r2SCAN+D3(BJ) predicts that C₄H₁₁NO₂ (P2₁/c) (1.5 GPa) (remark: without LO-TO splitting) has a top zone-centre optical mode of 3506 cm-1.

optB88-vdW gives C₅H₄N₂O₂ (P2₁/m) a mean atomic volume of 9.6 Å3/atom. Experiment gives C5H4N2O2 (P21/m) a volume of 10.17 Å³/atom (293 K, diffraction).

r2SCAN meta-GGA predicts that PtMn (P4/mmm) (+2% biaxial strain in the (100) plane) has a magnetization M of 0.00 Bohr magnetons per atom.

HSE06 hybrid DFT gives zeta-Mn₂N (Pbcn) (remark: doubtful: it relaxed to a cell whose proportions differ from the given one's by over 8%) a mean atomic volume of 13.5 Å3/atom.

PBE0-1/3+SOC predicts that Sb₄Se₇Si (P-3m1) (using the SiBi₄Se₇ cell parameters) has a calculated bandgap energy of 1.16 eV.

r2SCAN meta-GGA gives Zr3MoSe6 (R-3) a ρ_calc of 6.184 g cm⁻³, an avg. NN distance r_NN of 2.650 Å, an a-axis lattice constant of 6.503 Å, a cell length c of 18.55 Å and an avg. NN distance at the Mo site (6 neighbors) of 2.621 Å.

r2SCAN meta-GGA gives As₄Ga₄In₃Sb₃ (R3m) a ρ_calc of 5.487 g cm⁻³, an avg. NN distance r_NN of 2.567 Å, an a-axis lattice constant of 4.282 Å, a cell length c of 73.64 Å and an avg. NN distance at the Sb site (4 neighbors) of 2.695 Å.

r2SCAN meta-GGA gives Na2InAlTe4 (I-4) a hole conductivity effective mass (directional harmonic mean) of 0.513 m_0, an isotropic shear modulus μ (Hill approximation) of 7.10 GPa, a VRH-averaged elastic modulus E of 19.27 GPa, an elastic constant C11 of 42.60 GPa and an elastic constant C12 of 19.60 GPa.

r2SCAN meta-GGA predicts that In4Ga2P5As (P3m1) (+4.5% uniaxial strain along [1-100]) has a mean atomic volume of 24.9 Å3/atom.

HSE06 hybrid DFT gives RbBrCl2 (R-3m) (-1% biaxial strain in the (0001) plane) a lattice strain Δd/d_0 of the (0001) planes of 0.420 %.

HSE06 hybrid DFT gives VTe (Cmcm) (+1.2% uniaxial strain along [100]) a calculated bandgap energy of 0.27 eV.

DFT-LDA gives AuBi₂Pt (P-3m1) an elastic constant C13 of 79.99 GPa, an elastic constant C33 of 173.0 GPa, an elastic constant C44 of 29.85 GPa, a Voigt-Reuss-Hill Poisson ratio ν_VRH of 0.395, a polycrystalline P-wave velocity of 3.126 km/s and an isotropic aggregate V_S of 1.304 km/s.

DFT-LDA predicts that C₇Ge₈Si (P3m1) (remark: doubtful: it includes the strain energy of another functional's geometry) has a ΔE_f of 0.79 eV per atom.

r2SCAN meta-GGA predicts that ordered LaP₀.₈Sb₀.₂ (C2/m) (+0.5% biaxial strain parallel to (001)) has a DOS within ~0.2 eV of E_F of 0.090 states/eV per atom.

PET-OMat-S (machine-learned potential) predicts that CuIn₅Pd₄ (P3m1) has a mean atomic volume of 19.1 Å3/atom.

PET-OMat-S+D3(BJ) (machine-learned potential) predicts that Ag₂GeS₄Sr (Pmn2₁) (-1.5% biaxial strain parallel to (100)) (remark: doubtful: it relaxed to a cell whose proportions differ from the given one's by over 8%) has an elastic strain energy of 1.321 meV/atom and an average in-plane stress (tensile positive) of -0.623 GPa.

DD-r2SCANH predicts that C₆CuF₅ (Cmcm) has a calculated bandgap energy of 5.30 eV.

MS-B86bl gives CaCd₃O₄ (Cmmm) (+0.5% biaxial strain parallel to (001)) a calculated bandgap energy of 0.30 eV.

HSE06 hybrid DFT predicts that BiC₃LuN₆ (R3) (+1% biaxial strain parallel to (0001)) (remark: doubtful) has a hole conductivity effective mass (directional harmonic mean) of 2.461 m_0.

SevenNet-l3i5+D3(BJ) (machine-learned potential) gives C₃H₅AuIN (P2₁/m) (remark: doubtful: it relaxed to a cell whose proportions differ from the given one's by over 8%) a lowest zone-center optical phonon frequency (negative if imaginary) of -65.02 cm-1.

DFT (PBEsol) predicts that Al₃Ni₃RuTi (Amm2) has a ΔE_f of -0.65 eV per atom.

HSE06 hybrid DFT gives Si2Ge3C (P3m1) a ΔE_f of 0.44 eV per atom.

r2SCAN meta-GGA predicts that O₆PbSnTi₂ (Amm2) has a ΔE_f of -2.53 eV per atom.

r2SCAN meta-GGA predicts that Sc3S (Cmcm) has a mean atomic volume of 20.1 Å3/atom.